Relaxed structures from a DFT study of interstitial Pt in GeSe2 (I-42d)

They can include metastable forms and reference structures, such as a clean host or a free molecule. Learned potentials proposed many of the starting structures, and made any amorphous part.

A periodic cell (Ge16PtSe32, charge -4), relaxed in DD-RSH-CAM:
49
Lattice="-11.5864 0 0 0 -11.5864 0 -5.7932 -5.7932 9.6418" pbc="T T T"
Ge -5.854 -5.471 0.18
Pt -7.203 -8.291 0.348
Se -10.282 -10.302 0.902
Se -1.441 -7.268 0.986
Se -10.311 -4.454 1.141
Se -7.111 -1.372 1.114
Se -4.291 -4.045 1.248
Se -1.537 -1.411 1.44
Se -4.097 -10.589 1.515
Se -7.285 -6.368 1.777
Ge -5.805 -9.031 2.131
Ge -11.689 -8.77 2.124
Ge -11.617 -2.99 2.369
Ge -5.719 -2.692 2.509
Se -10.121 -7.44 3.306
Se -10.136 -13.032 3.489
Se -4.545 -7.5 3.523
Se -13.001 -10.104 3.571
Se -7.205 -10.326 3.663
Se -13.029 -4.37 3.671
Se -4.233 -13.023 3.834
Se -7.143 -4.049 3.818
Ge -8.728 -8.832 4.608
Ge -2.976 -8.735 4.802
Ge -8.708 -14.271 4.885
Ge -14.455 -3.001 4.99
Se -7.37 -7.235 5.705
Se -12.855 -13.04 5.822
Se -10.113 -4.34 5.802
Se -10.212 -10.14 5.891
Se -4.183 -10.382 6.102
Se -13.321 -7.269 6.101
Se -4.28 -4.42 6.149
Se -7.4 -12.924 6.333
Ge -8.754 -5.854 7.016
Ge -14.135 -11.679 7.291
Ge -8.865 -11.365 7.402
Ge -14.641 -5.925 7.78
Se -4.987 -7.571 8.146
Se -10.214 -7.285 8.169
Se -12.838 -9.96 8.257
Se -7.411 -16.078 8.367
Se -12.395 -15.725 8.351
Se -10.321 -12.822 8.598
Se -7.602 -9.892 8.638
Se -15.005 -13.258 8.754
Ge -5.801 -11.607 9.108
Ge -6.011 -6.042 9.509
Ge -11.328 -5.773 9.608

A periodic cell (Ge16PtSe32, charge +4), relaxed in DD-RSH-CAM:
49
Lattice="-11.5864 0 0 0 -11.5864 0 -5.7932 -5.7932 9.6418" pbc="T T T"
Ge -0.256 -11.522 0.002
Ge -11.323 -5.901 0.027
Ge -5.793 -11.539 0.07
Ge -5.739 -5.764 0.142
Pt -11.131 -3.465 0.356
Se -1.475 -1.872 0.891
Se -9.189 -4.748 0.998
Se -7.169 -7.33 1.137
Se -1.475 -6.997 1.185
Se -4.393 -4.222 1.231
Se -4.33 -10.133 1.283
Se -7.237 -1.361 1.302
Se -10.478 -10.252 1.424
Ge -5.811 -8.745 2.449
Ge -11.825 -8.601 2.466
Ge -5.786 -2.759 2.507
Ge -11.661 -2.823 2.598
Se -10.15 -12.992 3.642
Se -4.118 -13.015 3.558
Se -7.428 -10.047 3.575
Se -10.353 -7.142 3.589
Se -13.248 -10.032 3.748
Se -12.988 -4.387 3.71
Se -4.567 -7.212 3.769
Se -7.107 -4.249 3.771
Ge -8.767 -8.479 4.724
Ge -8.761 -2.924 4.837
Ge -3.123 -8.595 4.936
Ge -14.427 -2.925 4.865
Se -7.363 -7.037 5.931
Se -7.294 -13.052 5.973
Se -13.025 -12.949 6.032
Se -4.694 -10.605 5.983
Se -10.25 -4.255 6.049
Se -10.133 -9.918 6.064
Se -4.272 -4.35 6.074
Se -13.204 -7.479 6.303
Ge -8.691 -11.478 6.969
Ge -8.846 -5.732 7.22
Ge -14.678 -11.96 7.303
Ge -14.442 -5.745 7.36
Se -6.334 -10.095 7.668
Se -10.011 -12.768 8.426
Se -10.252 -7.192 8.419
Se -13.044 -15.893 8.54
Se -7.458 -15.878 8.486
Se -16.047 -13.407 8.469
Se -16.099 -7.091 8.453
Se -13.554 -10.285 8.751

A periodic cell (Ge16PtSe32, charge +3, net moment 1 μB), relaxed in DD-RSH-CAM with forces of up to 0.12 eV/Å left:
49
Lattice="-11.5864 0 0 0 -11.5864 0 -5.7932 -5.7932 9.6418" pbc="T T T"
Ge -5.831 -11.648 0.117
Ge -5.723 -5.86 0.104
Pt -10.792 -3.249 0.403
Se -8.738 -4.359 0.764
Se -1.275 -1.827 0.922
Se -10.264 -10.119 1.228
Se -7.242 -7.282 1.193
Se -1.467 -6.983 1.192
Se -4.39 -4.313 1.248
Se -4.429 -10.212 1.342
Se -7.272 -1.511 1.384
Ge -11.679 -8.555 2.334
Ge -5.848 -8.709 2.487
Ge -5.812 -2.962 2.574
Ge -11.633 -2.934 2.662
Se -13.112 -10.025 3.494
Se -10.215 -7.18 3.546
Se -7.366 -10.079 3.65
Se -10.098 -13.114 3.656
Se -4.298 -13.1 3.657
Se -4.444 -7.224 3.665
Se -13.061 -4.417 3.724
Se -7.199 -4.414 3.824
Ge -8.859 -8.65 4.8
Ge -2.954 -8.656 4.781
Ge -14.494 -14.514 4.921
Ge -8.708 -2.983 4.954
Se -10.304 -10.214 5.879
Se -7.305 -13.026 6.019
Se -4.421 -10.082 5.993
Se -7.443 -7.224 6.034
Se -13.086 -13.021 6.11
Se -13.051 -7.344 6.069
Se -4.304 -4.372 6.147
Se -10.249 -4.316 6.119
Ge -14.645 -11.596 7.126
Ge -8.844 -11.615 7.102
Ge -14.414 -5.854 7.266
Ge -8.85 -5.81 7.288
Se -7.492 -10.081 8.248
Se -16.204 -7.163 8.277
Se -10.245 -13.034 8.375
Se -7.44 -15.913 8.492
Se -13.127 -10.144 8.494
Se -10.205 -7.278 8.535
Se -13.104 -16.033 8.594
Se -16.004 -12.831 8.581
Ge -5.915 -17.253 9.621
Ge -5.945 -11.295 9.551

A periodic cell (Ge16PtSe32), relaxed in HSE06:
49
Lattice="-11.5864 0 0 0 -11.5864 0 -5.7932 -5.7932 9.6418" pbc="T T T"
Ge -11.565 -5.812 0.002
Ge -11.487 -11.491 0.1
Se -4.476 -10.232 0.951
Se -7.112 -7.019 1.086
Se -4.33 -3.96 1.07
Se -1.379 -7.258 1.228
Se -10.178 -4.312 1.189
Se -1.443 -1.316 1.329
Se -7.434 -1.318 1.393
Se -10.083 -10.199 1.465
Ge -5.786 -8.67 2.174
Ge -5.901 -2.747 2.436
Ge -11.536 -8.645 2.5
Ge -11.643 -2.983 2.465
Se -4.349 -7.287 3.411
Se -7.255 -9.997 3.455
Se -4.364 -12.976 3.609
Se -13.15 -4.373 3.603
Se -7.195 -4.338 3.615
Se -13.018 -10.057 3.687
Se -10.131 -7.169 3.686
Se -10.189 -13.25 3.804
Ge -3.008 -8.677 4.758
Ge -8.563 -8.557 4.804
Ge -2.971 -2.885 4.795
Ge -8.694 -3.103 4.997
Se -9.987 -10.068 5.949
Se -13.264 -7.075 5.859
Se -7.243 -13.06 5.955
Se -13.105 -13.032 5.976
Se -4.402 -10.117 6.01
Se -7.056 -7.231 6
Se -4.481 -4.268 5.956
Se -9.919 -4.65 6.341
Ge -8.611 -11.561 7.145
Ge -14.521 -11.572 7.18
Ge -14.671 -5.709 7.19
Ge -8.4 -6.074 7.63
Se -10.968 -7.365 7.987
Se -13.061 -10.051 8.262
Se -13.28 -15.873 8.433
Se -7.014 -15.893 8.445
Se -15.907 -13.011 8.443
Se -10.108 -12.894 8.384
Se -7.182 -10.165 8.406
Se -15.948 -7.199 8.497
Pt -9.029 -7.648 9.347
Ge -11.508 -11.356 9.479
Ge -11.884 -5.843 9.538

A periodic cell (Ge16PtSe32), relaxed in DD-RSH-CAM with forces of up to 0.11 eV/Å left:
49
Lattice="-11.5864 0 0 0 -11.5864 0 -5.7932 -5.7932 9.6418" pbc="T T T"
Ge -11.582 -11.565 0.001
Ge -5.743 -6.096 0.096
Ge -0.21 -5.717 0.149
Pt -3.973 -3.224 0.284
Se -4.383 -10.146 1.15
Se -10.199 -10.13 1.233
Se -7.284 -7.487 1.216
Se -1.419 -1.403 1.236
Se -7.261 -1.213 1.201
Se -1.525 -7.27 1.348
Se -10.271 -4.322 1.26
Se -4.228 -5.163 1.636
Ge -5.519 -2.608 2.013
Ge -5.875 -8.883 2.467
Ge -11.619 -8.715 2.47
Ge -11.603 -2.822 2.491
Se -6.94 -4.109 3.31
Se -4.349 -12.856 3.628
Se -13.062 -10.177 3.641
Se -10.132 -7.313 3.65
Se -10.093 -13.032 3.658
Se -7.323 -10.283 3.692
Se -13.089 -4.2 3.688
Se -4.497 -7.461 3.763
Ge -8.489 -2.894 4.653
Ge -3.018 -14.358 4.824
Ge -8.701 -8.763 4.849
Ge -14.5 -8.785 4.894
Se -9.914 -4.434 5.814
Se -4.404 -4.343 5.927
Se -10.19 -10.159 6.034
Se -13.114 -7.226 5.98
Se -7.248 -13.02 6.066
Se -7.225 -7.362 6.069
Se -13.186 -13.055 6.185
Se -4.314 -10.131 6.22
Ge -14.526 -5.733 7.146
Ge -8.828 -11.688 7.213
Ge -8.621 -5.849 7.186
Ge -14.518 -11.58 7.453
Se -12.999 -15.863 8.2
Se -10.257 -13.224 8.24
Se -10.31 -7.218 8.298
Se -15.911 -7.159 8.426
Se -7.288 -15.977 8.457
Se -16.128 -12.922 8.571
Se -7.589 -10.128 8.563
Se -12.946 -10.29 8.684
Ge -11.683 -17.26 9.547

A periodic cell (Ge16PtSe32, charge +1, net moment 1 μB), relaxed in r2SCAN+rVV10:
49
Lattice="-11.5864 0 0 0 -11.5864 0 -5.7932 -5.7932 9.6418" pbc="T T T"
Ge -11.593 -11.604 0.038
Ge -5.8 -5.788 0.016
Ge -11.57 -5.783 0.056
Se -10.131 -10.154 1.214
Se -4.343 -10.131 1.18
Se -7.245 -7.249 1.194
Se -1.434 -7.247 1.223
Se -4.358 -4.355 1.228
Se -10.129 -4.324 1.23
Se -1.454 -1.466 1.222
Se -7.233 -1.432 1.208
Ge -11.576 -8.703 2.416
Ge -5.794 -8.697 2.384
Ge -11.587 -2.893 2.44
Ge -5.8 -2.887 2.409
Se -10.136 -13.027 3.621
Se -4.327 -13.038 3.594
Se -13.03 -10.148 3.612
Se -7.213 -10.148 3.617
Se -10.12 -7.257 3.607
Se -4.368 -7.251 3.61
Se -13.045 -4.343 3.617
Se -7.256 -4.322 3.609
Ge -8.692 -14.465 4.826
Ge -8.665 -8.699 4.792
Ge -2.901 -8.687 4.786
Ge -2.902 -2.897 4.815
Se -7.233 -13.033 6.032
Se -4.347 -10.246 5.966
Se -10.115 -10.094 6.036
Se -13.055 -7.287 6.038
Se -7.228 -7.125 5.954
Se -10.148 -4.305 6.044
Se -4.36 -4.341 6.007
Se -13.027 -13.074 6.053
Ge -8.717 -11.611 7.196
Pt -5.787 -8.694 7.231
Ge -14.463 -5.757 7.177
Ge -14.445 -11.624 7.279
Ge -8.725 -5.754 7.263
Se -7.19 -15.956 8.422
Se -13.029 -15.941 8.42
Se -15.972 -13.015 8.437
Se -10.139 -13.014 8.45
Se -13.034 -10.137 8.447
Se -10.134 -7.241 8.441
Se -7.332 -10.135 8.517
Se -15.811 -7.252 8.515
Ge -11.584 -5.791 9.635
